{"compound": "TiCuB", "space_group": "P-3m1", "method": "r2SCAN meta-GGA", "ΔH_f [eV per atom]": -0.46}
{"compound": "orthorhombic ordered LaCuAl0.5In0.5Ga2", "space_group": "No. 25", "method": "GGA-PBEsol", "θ_D^el [K]": 326.8}
{"compound": "HfSHCl", "space_group": "R3m", "method": "r2SCAN meta-GGA", "remark": "doubtful: it includes the strain energy of another functional's geometry", "ΔH_f [eV per atom]": -1.52}
{"compound": "Mo2IrNiSi2", "space_group": "F-43m", "method": "PBEsol+DMFT", "computed band-gap energy [eV]": 0.00}
{"compound": "orthorhombic AgAuSc2", "space_group": "No. 51", "method": "GGA-PBEsol", "average volume per atom [Å3/atom]": 19.6}
{"compound": "trigonal MoW2Se4Te2", "space_group": "No. 156", "method": "rev-vdW-DF2", "m_e* [m0]": 0.50}
{"compound": "RhNi2Cu2Al5", "space_group": "P4mm", "system": "-1% biaxial strain in the (001) plane", "method": "SevenNet-l3i5 (machine-learned potential)", "average volume per atom [Å3/atom]": 12.8}
{"compound": "orthorhombic CaBr2", "space_group": "No. 62", "method": "CHGNet 0.3.0+D3(BJ) (machine-learned potential)", "remark": "doubtful: it relaxed to a cell whose proportions differ from the given one's by over 8%", "average volume per atom [Å3/atom]": 32.7, "expt.": "CaBr2 (Pnnm): volume = 32.74 Å³/atom (diffraction)"}